First-principles data

| formula | space group | system | theory | remark | result | lab value |
|---|---|---|---|---|---|---|
| Na3WO3F3 | R3 | - | PET-OMat-S+D3(BJ) (machine-learned potential) | - | volume per atom 13.5 Å³ per atom | - |
| ordered Hf0.5Ti0.5O2 | Pmn2_1 | lattice fixed to that of HfZrO4 | HSE06 hybrid DFT | - | theoretical energy band gap 2.76 eV | Hf0.5Ti0.5O2 (orthorhombic, Pbcn): optical gap = 3.42 eV (film, annealed, indirect allowed transition, XPS Hf:Ti 0.38:0.62, optical absorption) |
| ordered In0.25Al0.75P0.25As0.75 | Pmm2 | -3% strain along [010], no Poisson relaxation | DD-r2SCANH | - | theoretical energy band gap 1.92 eV | - |
| YV2Ga2 | I4/mmm | under an applied pressure of 20 GPa | DFT-LDA | - | theoretical energy band gap 0.00 eV | - |
| CsGeSbI6 | P312 | - | r2SCAN meta-GGA | - | theoretical smallest valence-to-conduction band gap at the same k-point 2.699 eV | - |
| ordered In0.25Ga0.5Al0.25As | I-4 | - | PET-OMat-S+D3(BJ) (machine-learned potential) | - | volume per atom 24.2 Å³ per atom | - |
| alpha′-Ag3In | Pm-3m | -0.5% uniaxial strain along [111] | BEEF-vdW | doubtful: the k-mesh, or the interpolation on it, may be too coarse; without LO-TO splitting | top zone-centre optical mode 135 cm⁻¹ | - |
| ZrTi2N3 | P4/nmm | - | r2SCAN+SOC | - | mean density of states in a window of roughly ±0.4 eV centred on E_F 0.391 states/eV per atom | - |
| NaBaOH | P4/nmm | - | SevenNet-l3i5 (machine-learned potential) | without LO-TO splitting | top zone-centre optical mode 882 cm⁻¹ | - |
| MgCdVO4 | Cm | - | DFT (PBEsol) | - | bulk modulus K 126 GPa | - |
| tetragonal GeO2 | - | - | r2SCAN meta-GGA | - | lattice parameter a 4.414 Å; unit-cell parameter c 2.878 Å; volumetric mass density 6.197 g/cc; average nearest-neighbor distance ⟨d_NN⟩ 1.881 Å; shortest Ge–X distance (X in the first shell) 1.881 Å; maximum first-shell Ge–neighbour separation r_max 1.909 Å | a = 4.407, c = 2.862 Å (diffraction), density = 6.3 g/cm³ (tetragonal) |
| Ag2WSe4 | I-42m | - | rVV10 | - | direction-averaged hole mass m_h (harmonic mean) 0.745 mₑ; Hill-averaged shear modulus G_H 13.32 GPa; Hill Young's modulus E_H 33.89 GPa; elastic stiffness c11 63.25 GPa; elastic stiffness c12 13.37 GPa | - |
| TaVWRu | P4mm | - | mBEEF | - | mean density of states in a window of roughly ±0.2 eV centred on E_F 0.404 states/eV per atom; mean Fermi velocity ⟨v_F⟩ 3.637 10⁵ m/s | - |
| Ta4Pt3 | P6/mmm | - | PET-OMat-S (machine-learned potential) | - | volume per atom 17.1 Å³ per atom | - |
| CdF2 | P4_2/mnm | - | PET-MAD-S 1.6 (machine-learned potential) | - | volume per atom 15.2 Å³ per atom | CdF2 (Fm-3m): volume = 13.03 Å³/atom (diffraction) |
| Pd5Cu | P4/mmm | - | EAM (force field) | - | volume per atom 14.3 Å³ per atom | - |
| Lu2Pb2O7 | Fd-3m | - | DFT (PBEsol) | without LO-TO splitting | top zone-centre optical mode 638 cm⁻¹ | - |
| TiCoGe2Si2 | R3m | - | SevenNet-l3i5 (machine-learned potential) | - | min. optical phonon freq. at Γ (imag. as negative) 115.0 cm⁻¹ | - |
| B1 InN | - | - | PET-OMAD-S (machine-learned potential) | - | volume per atom 12.6 Å³ per atom | InN (P63mc): volume = 15.39 Å³/atom (diffraction) |
| RbMgCl3 | Pm-3m | -1% biaxial strain in the (110) plane | PBEsol+D3 | - | min. optical phonon freq. at Γ (imag. as negative) 81.51 cm⁻¹ | - |
| Cs2YbCl4 | I4/mmm | - | r2SCAN50 | - | theoretical smallest valence-to-conduction band gap at the same k-point 6.921 eV | - |
| AgHfNbO5 | C2/c | - | HISS | - | volume per atom 15.7 Å³ per atom | - |
| Sc4CuAg3 | Im-3m | - | PET-OMAD-S (machine-learned potential) | - | v_t (polycrystal) 2.320 km s⁻¹; Θ_D (elastic) 291.8 K | - |
| ZnO2 | Pa-3 | +3% biaxial strain in the (001) plane, other dimensions held | r2SCAN meta-GGA | - | min. optical phonon freq. at Γ (imag. as negative) 123.3 cm⁻¹ | - |
| AuGaTe2 | P1 | (001) in-plane biaxial strain of +0.5% | r2SCAN+D3(BJ) | without LO-TO splitting | top zone-centre optical mode 241 cm⁻¹ | - |
| Sn4Ge7C | P3m1 | - | DFT (PBEsol) | - | volume per atom 24.6 Å³ per atom | - |
| Al2BAs3 | I-4m2 | - | TM | - | volume per atom 19.4 Å³ per atom | - |
| Li4NCl | R-3m | +1% biaxial strain parallel to (0001), zero out-of-plane strain | rev-vdW-DF2 | - | energy difference ΔE with respect to the unstrained lattice 0.870 meV per atom; mean in-plane stress σ_∥ (positive = tensile) 1.058 GPa | - |
| Sn2GeSe3 | P3m1 | (11-20) in-plane biaxial strain of +0.8% | DFT (PBEsol) | - | lattice parameter a 4.128 Å; unit-cell parameter c 10.22 Å; volumetric mass density 6.058 g/cc; average nearest-neighbor distance ⟨d_NN⟩ 2.846 Å; shortest Ge–X distance (X in the first shell) 2.756 Å; maximum first-shell Ge–neighbour separation r_max 2.942 Å | - |
| Nb4N5 | I4/m | (001) in-plane biaxial strain of -0.8% | PET-MAD-S 1.6 (machine-learned potential) | without LO-TO splitting | top zone-centre optical mode 612 cm⁻¹ | - |
| CaNiC | P42/mmc | - | SOGGA | - | mean density of states in a window of roughly ±0.2 eV centred on E_F 0.424 states/eV per atom; Hill-averaged shear modulus G_H 48.39 GPa; Hill Young's modulus E_H 125.5 GPa; elastic stiffness c11 310.7 GPa; elastic stiffness c12 30.72 GPa; elastic stiffness c13 47.60 GPa | - |
| Cd2ZnSSe2 | P3m1 | - | r2SCAN meta-GGA | - | min. optical phonon freq. at Γ (imag. as negative) 23.56 cm⁻¹ | - |